Calculations on Sr2Cu2Cr2TeS5 (Pm) with DFT-r2SCAN yield a cell volume per atom of 20.7 Å3/atom. Calculations on TiCuB (P-3m1) (+3% biaxial strain in the (0001) plane) with DFT-PBEsol yield a cell volume per atom of 11.8 Å3/atom. With DFT-PBEsol, we obtain for La<sub>6</sub>TaO<sub>12</sub> (R-3) a cell volume per atom of 15.7 Å3/atom. Calculations on Pb<sub>2</sub>HgO<sub>2</sub>Cl<sub>2</sub> (C2/m) with DFT-PBEsol yield a cell volume per atom of 21.6 Å3/atom. Calculations on Nb<sub>4</sub>MoGa (P4/mcc) with MACE-MPA-0 (machine-learned potential) yield a cell volume per atom of 17.7 Å3/atom. With DFT-r2SCAN, we obtain for SrCaNI (R-3m) a cell volume per atom of 24.9 Å3/atom. With DFT-PBEsol, we obtain for Ag<sub>2</sub>SiO<sub>3</sub> (P2<sub>1</sub>2<sub>1</sub>2<sub>1</sub>) (-1.6% [010] uniaxial strain) a cell volume per atom of 13.1 Å3/atom. In the lab, unstrained Ag2SiO3 (P212121) shows a volume of 13.35 Å³/atom (diffraction). With DFT-r2SCAN, we obtain for Ta5W3 (P4/mmm) (-0.8% uniaxial strain along [001]) a cell volume per atom of 17.1 Å3/atom. With MACE-MPA-0 (machine-learned potential), we obtain for MoPt3 (Pmmn) a cell volume per atom of 15.3 Å3/atom. With DFT-PBEsol, we obtain for MnFe4 (C2/m) (+1.2% biaxial strain in the (001) plane) a cell volume per atom of 11.1 Å3/atom. With DFT-r2SCAN, we obtain for D022 NbAl<sub>3</sub> a cell volume per atom of 15.8 Å3/atom. With GFN1-xTB (tight binding), we obtain for SC16 GaAs (-4.5% [111] uniaxial strain) a cell volume per atom of 21.7 Å3/atom. In the lab, unstrained GaAs (F-43m) shows a volume of 22.59 Å³/atom (diffraction). Calculations on KAsO<sub>3</sub> (Immm) with DFT-r2SCAN yield a cell volume per atom of 18.0 Å3/atom. In the lab, KAsO3 (P21/c) shows a volume of 17.39 Å³/atom (300 K, diffraction). Calculations on In<sub>2</sub>Al<sub>6</sub>Sb<sub>5</sub>As<sub>3</sub> (P3m1) with DFT-PBEsol yield a cell volume per atom of 28.1 Å3/atom. With DFT-r2SCAN, we obtain for ScB<sub>4</sub>N<sub>5</sub> (I-4) a cell volume per atom of 7.2 Å3/atom. With DFT-PBEsol, we obtain for YCoZn<sub>4</sub> (F-43m) (P = 5 GPa) a cell volume per atom of 14.3 Å3/atom. Calculations on Ti<sub>6</sub>In<sub>2</sub>N (P-3m1) (P = 1.5 GPa) with DFT-HSE06 yield a cell volume per atom of 15.9 Å3/atom. With DFT-r2SCAN, we obtain for La<sub>2</sub>PtAs<sub>2</sub> (P6<sub>3</sub>/mmc) a cell volume per atom of 25.4 Å3/atom. Calculations on Na6H4ClF (C2/m) with DFT-HSE06 yield a cell volume per atom of 15.4 Å3/atom. With HSE06+D3, we obtain for AlSeCl (Pmmn) (P = 0.5 GPa) a cell volume per atom of 21.5 Å3/atom. With DFT-PBEsol, we obtain for Li<sub>2</sub>BaSiO<sub>4</sub> (I-42m) ((100) biaxial strain, ε = +2%) a cell volume per atom of 12.4 Å3/atom. Experimentally, unstrained Li2BaSiO4 (P63cm) has a volume of 12.55 Å³/atom (298 K, diffraction). Calculations on Mo2V2C3 (R3m) (at 8 GPa) with DFT-PBEsol yield a cell volume per atom of 10.0 Å3/atom. Calculations on hcp Al (P = 5 GPa) with DFT-PBEsol yield a cell volume per atom of 15.4 Å3/atom. Measurements on Al (Fm-3m) at ambient pressure find a volume of 16.60 Å³/atom (diffraction). With PET-MAD-S 1.6 (machine-learned potential), we obtain for SrPdCu<sub>4</sub> (P-6m2) ((0001) biaxial strain, ε = +1.5%) a cell volume per atom of 16.5 Å3/atom. Calculations on ZrPt6Cu (P4/mmm) (at 4 GPa) with DFT-PBEsol yield a cell volume per atom of 14.8 Å3/atom. With PET-OMat-S (machine-learned potential), we obtain for Li<sub>2</sub>SrGeSe<sub>4</sub> (I-42m) a cell volume per atom of 24.8 Å3/atom. Calculations on Pb<sub>2</sub>Sn<sub>2</sub>HgS<sub>5</sub> (Cm) ((001) biaxial strain, ε = +1%) with DFT-PBEsol yield a cell volume per atom of 24.8 Å3/atom. Calculations on Ba<sub>2</sub>CPNIBr (Pm) with DFT-PBEsol yield a cell volume per atom of 31.2 Å3/atom. With DFT-r2SCAN, we obtain for Pb<sub>3</sub>O<sub>4</sub> (P4<sub>2</sub>/mbc) (-1.2% [110] uniaxial strain) a cell volume per atom of 18.7 Å3/atom. Experimentally, unstrained Pb3O4 (P42/mbc) has a volume of 18.20 Å³/atom (293 K, diffraction). Calculations on Cd5HgS3Te3 (Cm) (+0.8% biaxial strain in the (001) plane) with DFT-HSE06 yield a cell volume per atom of 30.4 Å3/atom. With PET-MAD-S 1.6 (machine-learned potential), we obtain for Hf<sub>2</sub>CAs (P6<sub>3</sub>/mmc) ((0001) biaxial strain, ε = -2%) a cell volume per atom of 15.3 Å3/atom. With mBEEF, we obtain for PuTe (Pm-3m) a cell volume per atom of 26.5 Å3/atom. In the lab, PuTe (Fm-3m) shows a volume of 29.09 Å³/atom (diffraction).